Ti8CN7 [Cmmm], +1% biaxial strain in the (001) plane by r²SCAN -> mean atomic volume 9.8 Å3/atom
Ga3AlAs4 [P-4m2], +2% biaxial strain in the (001) plane by GFN1-xTB (tight binding) -> mean atomic volume 23.9 Å3/atom
TiCo2Al [P4/mmm], -0.8% uniaxial strain along [001] by SevenNet-0 (machine-learned potential) -> mean atomic volume 12.4 Å3/atom
tetragonal Mg<sub>4</sub>GeSiO<sub>8</sub> [I-4, no. 82] by rigid-ion Morse (force field) -> mean atomic volume 12.0 Å3/atom
fcc Pt, at 15 GPa by EAM (force field) -> mean atomic volume 14.4 Å3/atom [measured: Pt (Fm-3m) at ambient pressure: volume 15.08 Å³/atom (diffraction)]
tetragonal In<sub>4</sub>P<sub>2</sub>AsSb [P-4m2, no. 115], at 8 GPa by PBE+D4 -> mean atomic volume 25.7 Å3/atom
rock-salt ZnTe by SevenNet-0 (machine-learned potential) -> mean atomic volume 24.1 Å3/atom [measured: ZnTe (F-43m): volume 28.22 Å³/atom (diffraction)]
HfGeO4 [Cmmm], -1% biaxial strain in the (001) plane by LDA -> mean atomic volume 10.5 Å3/atom [measured: unstrained HfGeO4 (I41/a): volume 10.34 Å³/atom (diffraction)]